At the r2SCAN level, Ba2ZrTiO6 (P4/mmm) (at 8 GPa) shows a V/N of 13.2 Å3/atom.
According to PBE, La5AgPb3 (P6_3/mcm) (under biaxial strain of +2.4% in the (10-10) plane) has a V/N of 33.7 Å3/atom.
At the r2SCAN level, L12 Pt3Sn (under biaxial strain of -2.25% in the (110) plane) shows a V/N of 16.1 Å3/atom. As measured, unstrained Pt3Sn (Pm-3m) has a volume of 16.00 Å³/atom (diffraction).
According to PBEsol, SnGe3 (P3m1) has a V/N of 25.7 Å3/atom.